First-principles data

We ran DFT-r2SCAN on the (010) surface of Y₃HfN₄ [Cmmm, orthorhombic] and found that its surface energy is 1.27 J m⁻².
We ran HSE06+D3 on defect chalcopyrite CdIn2Se4 [I-4] and found that its net magnetization is 0.00 Bohr magnetons per atom.
When MgSc₂O₄ [Imma, orthorhombic] is calculated with r²SCAN+rVV10, the pressure dependence of the mean index of refraction d⟨n⟩/dP is 0.18 10⁻³ per GPa, the max. stress optical coefficient (SOC) is 4.90 per TPa, the maximum acousto-optic figure of merit M2 for longitudinal waves is 0.10 10⁻¹⁵ s³/kg and the Brillouin figure (n⁷p²/ρv)_max is 10.2 10⁻⁹ m² s/kg.
We ran DFT-r2SCAN on AgGe2As3 [Cc] and found that its γ_min for Γ-point modes with ω > 50 cm⁻¹ is -1.47, its Grüneisen constant of the highest-wavenumber vibration at the Brillouin zone centre is 1.42, its slope of wavenumber versus pressure for the highest mode at the Brillouin zone centre is 6.08 cm⁻¹ per GPa, its highest Γ-point phonon frequency without LO–TO splitting is 275 cm-1, its Raman pressure coefficient ∂ω/∂p (highest-frequency Raman line) is 6.08 cm⁻¹ per GPa and its bulk modulus from hydrostatic compression is 64 GPa.
When Cu2ZnIn2S5 [Cm] is calculated with HSE06+D3, the calculated lowest direct bandgap is 1.32 eV, the calculated density is 4.75 g cm⁻³ and the decomposition energy ΔEd (compound minus competing phases) is 12 meV per atom.
When the (001) surface of Ga2Si2O7 [P21/c] is calculated with r²SCAN+rVV10, the surface energy is 1.13 J m⁻².
When TaGe [Pnma, orthorhombic] is calculated with r²SCAN, for the best-conducting or the mean polarisation (remark: above a zero of ε1 at 1.35 eV that is too damped to count), the lowest plasmon energy (best-conducting or mean polarization) is 20.21 eV.
When the (21-30) surface of CoAl₆Ge₂ [P-62m, hexagonal] (non-spin-polarized) is calculated with r²SCAN+rVV10, the surface energy is 1.15 J m⁻².
We ran DFT-r2SCAN on Y₄Ge₃ [I-43d, cubic] and found that its formation energy from the elements is -1.01 eV per atom.
We ran DFT-r2SCAN on CuCd₄Se₅ [I-4m2, tetragonal] and found that its compression modulus is 54 GPa.
We ran a model fitted to full electron-phonon transport (PBEsol, on bands fitted to HSE06's) on Al₄C₂SeS [I-4, tetragonal] and found that its maximum n-type power factor (direction-averaged, from a model fitted to full matrix elements) is 9.6 μW/(cm K²).
We ran DFT-r2SCAN on α-quartz BeF2 [P3121] and found that its calculated lowest direct bandgap is 9.54 eV.
We ran DFT-PBEsol on Ti₂Ta₂In [I4/mmm, tetragonal] and found that its cell volume per atom is 17.8 Å^3/atom.
We ran DFT-r2SCAN on Co2Ga3 [P-3m1] and found that its calculated density is 8.06 g cm⁻³, its decomposition energy ΔEd (compound minus competing phases) is 33 meV per atom, its E_coh is 3.74 eV per atom and its Fermi-level density of states is 0.62 per eV per atom.
When Ga0.5Al0.5As (alloy, F-43m) is measured, the thermal conductivity is 11 W/(m K) (alloy). When CuPt-ordered Ga₀.₅Al₀.₅As is calculated with Boltzmann equation in r²SCAN, the Wigner coherence term as a fraction of the total lattice thermal conductivity at 300 K (r2SCAN, Boltzmann transport) is 0.15 %, the lattice thermal conductivity anisotropy ratio κ_max/κ_min at 300 K (BTE, r2SCAN) is 1.18, the lowest directional κL at 300 K (r2SCAN, phonon BTE) is 39.27 W/mK, the r2SCAN BTE mode-averaged phonon linewidth normalized by frequency at 300 K is 0.31 %, the r2SCAN BTE lattice thermal conductivity at 300 K, averaged over x, y and z is 43.98 W/mK and the r²SCAN κl,avg at T = 300 K and grain size d = 20 nm is 6.78 W/mK.
When Ti₅Al₂C₃ MAX phase is calculated with DFT-r2SCAN, the second-highest principal plasma energy divided by the highest is 1, the solar absorptance of a flat surface is 49 %, the visible light transmission (VLT) at 10 nm film thickness is 27 %, the −ε′/ε″ (633 nm) is 0.00, the reflectivity at 633 nm is 46 % and the reflectance difference between polarizations at 633 nm is 12 points.
When the (112) surface of CuAu-ordered In₀.₅Ga₀.₅P [P-4m2, tetragonal] is calculated with DFT-r2SCAN, the ionization potential (IP) is 5.46 eV.
We ran HSE06, of the electrons alone, at long wavelengths on ZnIn2Te4 [I-4] and found that its refractive index anisotropy (Δn) is 0.004 and its refractive index is 2.826.
When CuGa₂AsTe₂ [I-4m2, tetragonal] is calculated with DD-RSH-CAM with spin-orbit coupling, the calculated E_gap is 0.97 eV.
We ran DFT-r2SCAN on V₃WAl₂C₂ [P3m1, trigonal] and found that its electron-phonon resistivity at 300 K is 20.1 μΩ·cm.
We ran r²SCAN, from the optical spectrum on CaFeO₃ [Pnma, orthorhombic] and found that its Drude plasma energy ħω_p is 3.48 eV.
When SrPrCoO₄ [I4mm, tetragonal] is calculated with r²SCAN+U, the calculated density is 6.65 g cm⁻³ and the decomposition energy ΔEd (compound minus competing phases) is -23 meV per atom.
We ran DFT-r2SCAN on Ba3OsO7 [P4/mbm] and found that its G-modulus is 37 GPa and its Young modulus is 96 GPa.
When EuRu₂CP [Cmcm, orthorhombic] is calculated with DFT-r2SCAN, the maximum magnetic moment on an individual atom is 6.51 μ_B, the magnetisation μ0M is 0.00 T, the abs(P(EF)) is 0.00 % and the ferromagnetic stabilization energy relative to the lowest competing magnetic order is -8 meV per magnetic atom.
When SnGe₂O₆ [C2/c, monoclinic] is calculated with DFT-HSE06, the calculated E_gap is 4.23 eV.
When Ni₅BeB₂ [I4/mcm, tetragonal] is calculated with DFT-r2SCAN, the net magnetization is 0.00 Bohr magnetons per atom.
Measurements on Zn2GeO4 (R-3) find a static permittivity of 7.02 (polycrystal, infrared dispersion analysis). When rhombohedral Zn₂GeO₄ is calculated with DFT-HSE06, the static relative permittivity is 7.2.
We ran r²SCAN+U on Ca₂MnTiO₆ [P2₁/c, monoclinic] and found that its net magnetization is 0.00 Bohr magnetons per atom.
We ran DFT-HSE06 on Sr₂(CN₂)F₂ [P-3m1, trigonal] and found that its calculated E_gap is 4.97 eV.
When La2GeP [Cmcm] is calculated with DFT-r2SCAN, the calculated E_gap is 0.00 eV.
When Mg4Te3Se [P-4m2] is calculated with DFT-HSE06, the formation energy from the elements is -1.12 eV per atom.
When Cd₂SiS₄ [I-42m, tetragonal] is calculated with perturbation theory (r²SCAN), the AMSET input high-frequency relative permittivity is 4.9.